formula  space group  case  method  remark  result  lab value
CaSrSO  I41md, #109  -  DFT (PBEsol)  -  volume 20 Å³ per atom  -
Ru2CoAl3  P4/nmm  neutral Al-on-Ru antisite (site 2 of 2), 24-atom cell, from the pure elements  r2SCAN+rVV10  -  defect formation energy 0.2 eV  -
SnAl2Te  I-42d, #122  -  r2SCAN meta-GGA  -  elastic constant C44 33.14 GPa; Poisson's ratio (Hill average) 0.263; longitudinal speed of sound in a polycrystal 4.467 km/s; transverse speed of sound in a polycrystal 2.535 km/s; elastic Debye temperature 269.2 K  -
In4Ga2PAs5  C2  neutral In vacancy (next to 4 As), 36-atom cell  r2SCAN meta-GGA  -  computed widest gap near the Fermi level 0.335 eV; computed gap between filled and empty levels 0.000 eV  -
AlGa5AsSb5  Pm, #6  -  r2SCAN meta-GGA  -  lattice constant a 7.426 Å; lattice constant b 4.293 Å; lattice constant c 10.50 Å  -
SrCdSbBr  R-3m  Se substituting for Sb, 1 in 8  vdW-DF2  doubtful: the moment doesn't fit the electron count, so bands are partly filled on this k-mesh  net spin moment of the cell 0.594 μB; largest spin moment on one atom 0.035 μB  -
Co3Si  Cmcm  (010) surface, 11.0 Å film  DFT-LDA  doubtful: it includes the strain energy of another functional's geometry  surface energy 3.6 J/m²  -
Cu4Pt3  C2/m, #12  -  r2SCAN meta-GGA  -  energy of formation -0.1 eV per atom  -
AlFe4VSi2  R-3m, #166  (11-20) slab, 3.9 Å thick film  PBEsol+SOC  doubtful  largest spin moment on one atom 1.709 μB; largest orbital moment on one atom, in size 0.044 μB  -
Ge5Si2C  Cmm2, #35  C-site As, 1-in-4 replacement  r2SCAN meta-GGA  -  lattice constant a 7.599 Å; lattice constant b 7.657 Å; lattice constant c 5.400 Å; mean distance from the doped site to its 4 nearest neighbours 2.526 Å; change in volume per atom 4.229 %  -
AlFeMn2  F-43m, #216  neutral vacancy on the Al sublattice, 32-atom simulation cell  DFT (PBEsol)  doubtful: a reported test of magnetic order or of stability may not show what is said of it  net spin moment of the cell 24.61 μB; largest spin moment on one atom 2.188 μB  -
AlCo4Mn3  I4/mmm, #139  Al-site Ga, 1-in-4 replacement  DFT (PBEsol)  -  density of states within about 0.4 eV of the Fermi level 0.677 states/eV per atom; spin polarisation near the Fermi level 77.20 %; net spin moment of the cell 48.01 μB; largest spin moment on one atom 2.820 μB  -
CuLaMg  P-62m, #189  (10-10) slab, 13.2 Å thick film  DFT (PBEsol)  -  work function 2.9 eV  -
Zn3NiZr2  -  (10-10) film, around 9 Å in thickness, indices relative to the ordered structure's axes, outermost Zn exchanged for Ag  DFT (PBEsol)  -  work function 3.9 eV  -
RuLaBa2O6  R-3, #148  -  r2SCAN+rVV10  not the ground state  computed widest gap near the Fermi level 0.971 eV; computed gap between filled and empty levels 0.971 eV  -
Ru3NbGe2  P4/mmm, #123  (110) slab, 4.2 Å thick film  MACE-MPA-0 (machine-learned potential)  -  surface energy 1.6 J/m²  -
Ca2SOCl2  C2, #5  -  optB88-vdW  doubtful: it includes the strain energy of another functional's geometry  energy of mixing from CaOCl and CaSCl in the C2/m structure -25.96 meV/atom  -
Al3TiHf2  P63/mmc, #194  (10-10) slab, 9.2 Å thick film  HLE17  -  work function 4.5 eV  -
ZrHf2Cu6As6  P-31m, #162  -  SG4  doubtful: it includes the strain energy of another functional's geometry  energy of mixing from Cu2HfAs2 and Cu2ZrAs2 in the P-3m1 structure 0.031 meV/atom  -
CoLuH3  Cmcm, #63  (100) slab, 3.5 Å thick film  PBEsol+DMFT  -  computed band gap 0.3 eV  -
Pt4LuY3Li4Ge4  P-43m, #215  -  HSE06 hybrid DFT  -  computed band gap 1.1 eV  -
LaCo2  P6/mmm  (11-20) surface, 9.7 Å film  DFT (PBEsol)  -  computed band gap 0.0 eV  -
RhPd3  I4/mmm  (100) surface, 3.9 Å film  HSE12s  -  computed band gap 0.0 eV  -
orthorhombic Al6Mn  -  Al-site Li (site 1 of 3), 1-in-24 replacement  optB86b-vdW  doubtful: it includes the strain energy of another functional's geometry  substitution energy 0.5 eV  -
HgCdTe2  P3m1, #156  (11-20) slab, 9.2 Å thick film  r2SCAN+rVV10  -  electron affinity 4.0 eV  -
CdPbSeTe  P1, #1  Pb-site Sn (next to 3 Se), 1-in-9 replacement  rVV10  -  lattice constant a 4.476 Å; lattice constant b 9.915 Å; lattice constant c 10.16 Å; mean distance from the doped site to its 3 nearest neighbours 2.806 Å; change in volume per atom -0.379 %  -
Ga2AuPt2  P4/mbm, #127  (100) slab, 11.1 Å thick film  HSE06 hybrid DFT  -  density of states within about 0.2 eV of the Fermi level 0.251 states/eV per atom  -
Hf3BaN4  P63/mmc, #194  Hf-site Ti (site 2 of 2), 1-in-18 replacement  optPBE-vdW  doubtful: it includes the strain energy of another functional's geometry  substitution energy 0.7 eV  -
Ta2NiO6  P42/mnm, #136  -  HISS  -  computed widest gap near the Fermi level 5.160 eV; computed gap between filled and empty levels 5.160 eV; largest spin moment on one atom 1.781 μB  ordered moment = 1.6 μB (for Ni, 1.5 K, neutron powder diffraction)
Zn3CdSe4  Amm2  -  Stillinger-Weber (force field)  -  volume 26 Å³ per atom  -
monoclinic FeAsO4  P21/c  (001) surface, 11.0 Å film  HISS  not the ground state  ionization potential 7.9 eV  -
Mo6Ta  R-3m, #166  (10-11) slab, 7.6 Å thick film  DFT (PBEsol)  -  surface energy 3.5 J/m²  -